DFT results

According to GGA-PBE, Cd₂TeS (P4̄m2) has a calculated Eg of 0.55 eV.
According to rev-vdW-DF2, CdSiCl₆ (R3) has a calculated Eg of 3.46 eV.
At the PBEsol+D3(BJ) level, a nanosheet of indium monotelluride (InTe) (R3m) (2-layer slab) shows a calculated Eg of 0.90 eV. Experimentally, InTe (P63/mmc) has a band gap of 2.1 eV (film, 1 layer, scanning tunnelling spectroscopy).
According to LDA, a nanosheet of SnPtSe₄ (P2/m) (thickness 1 layer) has a calculated Eg of 0.79 eV.